According to DFT-r2SCAN, a sheet of HfZrSn₂Se₈ has an E_form of -0.93 eV per atom.
According to DFT-r2SCAN, KZnBi (No. 129) has an E_form of -0.35 eV per atom.
According to DFT-r2SCAN, Sn3Ge3P5N3 (P-6) has an E_form of 0.39 eV per atom.
At the MACE-MPA-0 (machine-learned potential) level, Pt₂Si₃ (No. 194) shows an E_form of -0.54 eV per atom.
At the MACE-MPA-0 (machine-learned potential) level, Mg₂CdZnO₄ (No. 6) shows an E_form of -2.04 eV per atom.
According to DFT (LDA), Ag₂Sb₂TeSe₃ (No. 139) (remark: doubtful: it includes the strain energy of another functional's geometry) has an E_form of -0.07 eV per atom.
According to DFT-PBEsol, Hg₂InGa₃Se₈ (No. 5) has an E_form of -0.47 eV per atom.
According to DFT (LDA), calcium subnitride (Ca₂N) (No. 166) (remark: doubtful: it includes the strain energy of another functional's geometry) has an E_form of -1.02 eV per atom.
According to DFT-PBEsol, CuSn₄AuBi₄ (No. 5) (remark: doubtful: it includes the strain energy of another functional's geometry) has an E_form of 0.00 eV per atom.
According to DFT-PBEsol, chalcopyrite copper aluminium disulphide has an E_form of -0.84 eV per atom.
According to DFT-PBEsol, Na₂ZnGeO₄ (No. 20) has an E_form of -1.75 eV per atom.
At the MACE-MPA-0 (machine-learned potential) level, Co₃Si₂ (No. 187) shows an E_form of -0.35 eV per atom.
According to PET-OMat-S+D3(BJ) (machine-learned potential), W₃MoSe₄Te₄ (No. 8) has an E_form of -0.34 eV per atom.
According to DFT-PBE, Ga₂NAs (No. 160) has an E_form of 0.13 eV per atom.
According to MACE-MPA-0 (machine-learned potential), Hf₈C₅ (No. 166) has an E_form of -0.81 eV per atom.
According to SevenNet-0 (machine-learned potential), ZnSiBi₂ (No. 122) has an E_form of 0.31 eV per atom.
At the SevenNet-l3i5+D3(BJ) (machine-learned potential) level, Mg₅Zn₃S₆SeTe (No. 8) shows an E_form of -1.13 eV per atom.
At the DFT-PBEsol level, CuSbS2 (Pmn21) shows an E_form of -0.22 eV per atom. In the lab, CuSbS2 (Pnma) shows a formation enthalpy of -126.9 kJ/mol, or -0.3288 eV/atom (powder, 298 K, EMF with a Cu+ solid electrolyte).
At the DFT-PBE level, TaVO5 (P2/m) shows an E_form of -2.50 eV per atom.
At the PBE+D3(BJ) level, ZnTlGaO₄ (No. 160) (remark: doubtful: it includes the strain energy of another functional's geometry) shows an E_form of -1.28 eV per atom.
At the MACE-MPA-0 (machine-learned potential) level, Fe₂CoPt₂MnNi₂ (No. 12) shows an E_form of -0.12 eV per atom.
According to DFT-PBE, LiGeNO (No. 29) (remark: doubtful: it includes the strain energy of another functional's geometry) has an E_form of -1.17 eV per atom.
At the PBE+D3 level, β-Ga2O3 (C2/m) (remark: doubtful: it includes the strain energy of another functional's geometry) shows an E_form of -1.86 eV per atom. Measurements on it find a formation enthalpy of -1089.1 kJ/mol (β, monoclinic).
According to DFT (LDA), Y₂Sc₄AlInN₈ (No. 69) has an E_form of -1.79 eV per atom.
According to DFT-PBE, Sn₂GeN₄ (No. 11) (remark: doubtful: it includes the strain energy of another functional's geometry) has an E_form of 0.24 eV per atom.
At the DFT-PBE level, MgZnGe₂O₆ (No. 146) shows an E_form of -1.85 eV per atom.
At the vdW-DF-cx level, Ba3SnO5 (I4/mcm) (remark: doubtful: it includes the strain energy of another functional's geometry) shows an E_form of -2.64 eV per atom.
According to DFT-PBEsol, Ti2CSi (Imm2) has an E_form of -0.50 eV per atom.
According to DFT-PBE, Mg₂WMoO₈ (No. 5) has an E_form of -2.33 eV per atom.
According to DFT-PBE, InAl₂GaO₆ (No. 146) has an E_form of -2.27 eV per atom.
According to SevenNet-0 (machine-learned potential), NaLaHfSnO6 (I-4) has an E_form of -2.72 eV per atom.
According to PBEsol+D3, LiNa₂AgO₂ (No. 15) has an E_form of -1.16 eV per atom.